When AcNbO4 [I41/a] is calculated with hybrid DFT (HSE06), the calculated smallest direct band-gap energy Eg,dir is 6.06 eV.

When In2Ti2O7 (indium titanium oxide) [C2/m, no. 12] is calculated with DFT (r2SCAN), the magnetic moment is 0.00 μB per atom.

When a (010)-oriented surface of ErNiSi3 (erbium nickel silicide) [Cmmm, no. 65] is calculated with learned potential, on a structure that it relaxed and DFT didn't, the E_ads(H) from an ML potential on its own relaxed geometry without DFT relaxation is -0.52 eV, the CO adsorption energy from a machine learning potential (structure relaxed with that potential, not DFT) is -0.73 eV and the MLIP-predicted ΔE_H* − ΔE_CO* on a structure relaxed with the MLIP only is 0.21 eV.

We ran hybrid DFT (HSE06) on ZnAg2GeSe2S2 [C2, no. 5] and found that its calculated smallest direct band-gap energy Eg,dir is 1.30 eV and its calculated E_gap with SO coupling is 1.27 eV.

We ran DFT (r2SCAN) on GdZrNi2As2 (gadolinium zirconium nickel arsenide) [P63/mmc, no. 194] and found that its K0 is 134 GPa.

We ran DFT (r2SCAN) on AgAl5Se8 [F-43m] and found that its magnetic moment is 0.00 μB per atom.

We ran r²SCAN+rVV10 on a Mg4TeSe3(210) slab [Pmn21, no. 31] and found that its surface energy γ is 0.54 J m-2.

When Bi2SeS2 [Pnma, no. 62] is calculated with hybrid DFT (HSE06), the calculated smallest direct band-gap energy Eg,dir is 1.91 eV.

When a (110)-oriented surface of Nb4ZnSi (niobium zinc silicide) [P4/mcc, no. 124] is calculated with DFT (r2SCAN), the surface energy γ is 2.61 J m-2.

We ran hybrid DFT (HSE06) on BiSiTe3 [P-31m, no. 162] and found that its calculated bandgap energy is 1.20 eV. When BiSiTe3 (R-3) is measured, the band gap is 0.25 eV (infrared absorption edge).

When a (112)-oriented surface of Hf-Zn-Al compound HfZnAl [Imma, no. 74] is calculated with DFT (PBEsol), the surface energy γ is 1.95 J m-2.

When the (11-2) surface of Cu7Au3 [C2/m] is calculated with DFT (r2SCAN), the work function φ is 4.91 eV.

When PrMg5 [P6/mmm] is calculated with revTPSS (remark: 4f moments left out), the magnetic moment is 0.00 μB per atom.

When SrZrP2 (strontium zirconium phosphide) [R-3m, no. 166] is calculated with r²SCAN+rVV10, the magnetic moment is 0.00 μB per atom.

When a neutral O vacancy in RbSr2Nb3O10 [P4/mmm] (O-rich) is calculated with DFT (r2SCAN), the defect formation energy is 3.18 eV.

We ran DD-RSH-CAM on PrIO5 [C2/c, no. 15] (remark: 4f levels left out) and found that its calculated DD-RSH-CAM minimum direct gap minus fundamental gap is 0.21 eV.